At the HSE06 level, Pd2Cs4Te3Se in Cmc21 (ordering with Cm symmetry, 50% of pairs unlike) shows a mass per unit volume of 5.381 g/cc, an avg. NN distance rNN of 2.915 angstrom, an a of 8.053 angstrom, a unit-cell edge length b of 14.04 angstrom and a c lattice constant of 13.17 angstrom.
At the r2SCAN level, CdCa3 in Cmcm shows a mass per unit volume of 2.656 g/cc, an avg. NN distance rNN of 3.251 angstrom, an a of 4.147 angstrom, a unit-cell edge length b of 13.59 angstrom, a c lattice constant of 10.33 angstrom and a mean distance d_avg of the 8 nearest atoms from the Cd site of 3.311 angstrom.
According to r2SCAN, Mo4Cr2Nb3 in P-3m1 has a mass per unit volume of 9.181 g/cc, an avg. NN distance rNN of 2.669 angstrom, an a of 4.436 angstrom, a c lattice constant of 8.136 angstrom and a mean distance d_avg of the 14 nearest atoms from the Cr site of 2.891 angstrom.
At the r2SCAN level, NbFeLaBaO6 in Cm shows a mass per unit volume of 6.570 g/cc, an avg. NN distance rNN of 2.111 angstrom, an a of 9.847 angstrom, a unit-cell edge length b of 5.717 angstrom, a c lattice constant of 5.750 angstrom and a β (conventional cell) of 125.5 degrees.
According to HSE06, NbTl2O3F in I4mm has a mass per unit volume of 7.712 g/cc, an avg. NN distance rNN of 2.206 angstrom, an a of 3.941 angstrom, a c lattice constant of 15.77 angstrom and a mean distance d_avg of the 9 nearest atoms from the Tl site of 3.021 angstrom.
According to HSE06+D3, C3H9ClPb in P21/m (at 4 GPa) has a mass per unit volume of 3.662 g/cc, an avg. NN distance rNN of 1.265 angstrom and a mean distance d_avg of the 3 nearest atoms from the Pb site of 2.183 angstrom.
According to r2SCAN, TiCdCu2Se4 in Pmm2 has a mass per unit volume of 5.338 g/cc and an avg. NN distance rNN of 2.417 angstrom.
At the PBEsol level, beta-manganese monoboride shows a mass per unit volume of 6.639 g/cc, an avg. NN distance rNN of 1.995 angstrom, an a of 4.608 angstrom, a unit-cell edge length b of 2.548 angstrom, a c lattice constant of 5.602 angstrom and a mean distance d_avg of the 8 nearest atoms from the B site of 2.077 angstrom. Measurements on it find a density of 6.2 g/cm³ (288 K) and a = 5.539, b = 2.962, c = 4.127 Å (single crystal, 295 K, single-crystal X-ray diffraction, on the paper's own axes).
At the r2SCAN level, Co4WTa5 in P4/mmm (remark: doubtful: a missing or small moment may come from starting with too little spin, or none) shows a mass per unit volume of 15.10 g/cc, an avg. NN distance rNN of 2.659 angstrom, an a of 3.173 angstrom, a c lattice constant of 14.47 angstrom and a mean distance d_avg of the 8 nearest atoms from the Co site of 2.653 angstrom.
According to r2SCAN, Zn4TaSc in P63mc has a mass per unit volume of 8.719 g/cc, an avg. NN distance rNN of 2.646 angstrom, an a of 5.116 angstrom, a c lattice constant of 8.192 angstrom and a mean distance d_avg of the 16 nearest atoms from the Ta site of 3.008 angstrom.
According to HSE06, Au2AlGaSe4 in I-4 has a mass per unit volume of 6.860 g/cc, an avg. NN distance rNN of 2.462 angstrom, an a of 5.902 angstrom, a c lattice constant of 11.21 angstrom and a mean distance d_avg of the 4 nearest atoms from the Au site of 2.615 angstrom.
At the r2SCAN level, Cd5Mg2S5Se2 in R3m shows a mass per unit volume of 5.422 g/cc, an avg. NN distance rNN of 2.712 angstrom, an a of 3.857 angstrom, a c lattice constant of 66.24 angstrom and a mean distance d_avg of the 6 nearest atoms from the Cd site of 2.744 angstrom.
At the r2SCAN level, Ni3GeSe4 in Amm2 shows a mass per unit volume of 5.938 g/cc and an avg. NN distance rNN of 2.314 angstrom.
At the r2SCAN level, Zn4MgS3Se2 in R3m shows a mass per unit volume of 4.184 g/cc, an avg. NN distance rNN of 2.380 angstrom, an a of 3.927 angstrom, a c lattice constant of 48.15 angstrom and a mean distance d_avg of the 4 nearest atoms from the Zn site of 2.401 angstrom.
At the PBEsol level, Ce3Co2Zn2 in C2/m shows a mass per unit volume of 8.194 g/cc, an avg. NN distance rNN of 2.524 angstrom, an a of 11.12 angstrom, a unit-cell edge length b of 3.408 angstrom, a c lattice constant of 7.445 angstrom and a β (conventional cell) of 106.0 degrees.
According to r2SCAN, YZnAl in Imm2 has a mass per unit volume of 4.908 g/cc, an avg. NN distance rNN of 2.741 angstrom, an a of 4.441 angstrom, a unit-cell edge length b of 7.214 angstrom, a c lattice constant of 7.659 angstrom and a mean distance d_avg of the 3 nearest atoms from the Al site of 2.574 angstrom.
At the HSE06+D3 level, PbH3F2NOS in P-1 (at 0.5 GPa) shows a mass per unit volume of 3.967 g/cc, an avg. NN distance rNN of 1.593 angstrom and a mean distance d_avg of the 3 nearest atoms from the Pb site of 1.730 angstrom.
At the r2SCAN level, NiPdFe in P-6m2 shows a mass per unit volume of 9.645 g/cc, an avg. NN distance rNN of 2.449 angstrom, an a of 4.114 angstrom, a c lattice constant of 2.596 angstrom and a minimum Pd–neighbor distance d_min of 2.596 angstrom.
According to PBEsol, Ga3Ir4FeLa2 in P-4m2 (remark: not the ground state) has a mass per unit volume of 11.94 g/cc, an avg. NN distance rNN of 2.633 angstrom, an a of 4.213 angstrom, a c lattice constant of 10.28 angstrom and an avg. 1NN shell distance (Ga site) of 2.486 angstrom.
According to r2SCAN, Ga4AuPt3Sr2 in P-4m2 has a mass per unit volume of 10.14 g/cc, an avg. NN distance rNN of 2.704 angstrom, an a of 4.482 angstrom, a c lattice constant of 10.07 angstrom and an avg. 1NN shell distance (Ga site) of 2.566 angstrom.
According to r2SCAN, In2Sb2Se3Te3 in Imm2 has a mass per unit volume of 6.323 g/cc, an avg. NN distance rNN of 2.903 angstrom, an a of 4.222 angstrom, a unit-cell edge length b of 6.335 angstrom, a c lattice constant of 21.46 angstrom and a mean distance d_avg of the 6 nearest atoms from the In site of 3.063 angstrom.
According to r2SCAN, Ag2Sb2MnSe6 in C2 (ordering with C2 symmetry, 67% of pairs unlike) has a mass per unit volume of 6.275 g/cc and an avg. NN distance rNN of 2.707 angstrom.
At the r2SCAN level, AgMnF6 in R-3 shows a mass per unit volume of 4.579 g/cc and an avg. NN distance rNN of 1.864 angstrom.
At the r2SCAN level, BiIrRbO6 in P312 shows a mass per unit volume of 5.962 g/cc, an avg. NN distance rNN of 2.056 angstrom, an a of 5.490 angstrom, a c lattice constant of 6.216 angstrom and a mean distance d_avg of the 6 nearest atoms from the Bi site of 2.173 angstrom.
At the HSE06 level, ZnSe in P63mc shows a mass per unit volume of 5.174 g/cc, an avg. NN distance rNN of 2.468 angstrom, an a of 4.030 angstrom, a c lattice constant of 32.94 angstrom and a mean distance d_avg of the 4 nearest atoms from the Se site of 2.469 angstrom. In the lab, ZnSe (cubic, F-43m) shows a density of 5.26 g/cm³.
At the HSE06+D3 level, C2F6Se in P21/m (at 1.5 GPa) shows a mass per unit volume of 2.997 g/cc, an avg. NN distance rNN of 1.480 angstrom, a shortest bond length from C to its first coordination sphere of 1.335 angstrom and a maximum distance from C to its first-shell neighbors of 1.480 angstrom.
At the r2SCAN level, GaBAs2 in R3m shows a mass per unit volume of 5.278 g/cc, an avg. NN distance rNN of 2.194 angstrom, an a of 3.698 angstrom, a c lattice constant of 36.73 angstrom and a mean distance d_avg of the 4 nearest atoms from the Ga site of 2.367 angstrom.
According to r²SCAN+D3(BJ), KCl2 in Fm-3m has a mass per unit volume of 1.978 g/cc, an avg. NN distance rNN of 3.107 angstrom, an a of 7.175 angstrom and a minimum K–neighbor distance d_min of 3.107 angstrom.
According to PBEsol, Ir2Ru5Si2Ge2 in P3m1 has a mass per unit volume of 11.42 g/cc, an avg. NN distance rNN of 2.463 angstrom, an a of 4.069 angstrom, a c lattice constant of 11.07 angstrom and an avg. 1NN shell distance (Ir site) of 2.774 angstrom.
According to PBEsol, CoCaSb2 in P4/nmm has a mass per unit volume of 6.377 g/cc, an avg. NN distance rNN of 2.807 angstrom, an a of 4.264 angstrom, a c lattice constant of 9.813 angstrom and a mean distance d_avg of the 4 nearest atoms from the Co site of 2.502 angstrom.
At the PBEsol level, CdSnTe2 in P-4m2 shows a mass per unit volume of 5.209 g/cc, an avg. NN distance rNN of 2.911 angstrom, an a of 4.621 angstrom, a c lattice constant of 14.52 angstrom and a mean distance d_avg of the 4 nearest atoms from the Sn site of 3.062 angstrom.
According to HSE06, PbSr2Ba3O6 in C2 has a mass per unit volume of 6.355 g/cc, an avg. NN distance rNN of 2.523 angstrom, an a of 6.601 angstrom, a unit-cell edge length b of 11.43 angstrom, a c lattice constant of 6.522 angstrom and a β (conventional cell) of 108.9 degrees.